Calculations on tetragonal Mg$_4$ZrAg$_5$ (No. 123) with SevenNet-l3i5 (machine-learned potential) yield a modulus of rigidity (Hill average) of 16.19 GPa, a modulus of elasticity (Hill average) of 45.19 GPa, an elastic stiffness constant C$_{11}$ of 79.22 GPa, an elastic stiffness constant C$_{12}$ of 69.80 GPa, an elastic stiffness constant C$_{13}$ of 67.21 GPa and an elastic stiffness constant C$_{33}$ of 81.94 GPa. With HSE06, we obtain for an As$_\text{Al}$ center in delafossite AgAlO$_2$ (No. 166) (substitution level 1/16) a calculated largest energy gap near the Fermi level of 1.968 eV and a calculated HOMO-LUMO gap of 1.968 eV. As measured, undoped AgAlO2 (R-3m) has an optical gap of 3.6 eV (powder, diffuse reflectance). Calculations on orthorhombic Cs$_2$AsPS$_6$ (No. 44) with DSH yield a calculated band gap of 3.99 eV. Calculations on a v$_\text{Nb}^{0}$ center (site 1 of 2) in hexagonal Nb$_3$V$_2$N$_5$ (No. 187) (40-atom supercell, referenced to the pure elements) with HSE06 (remark: doubtful: it includes the strain energy of another functional's geometry) yield an energy of formation of 4.66 eV.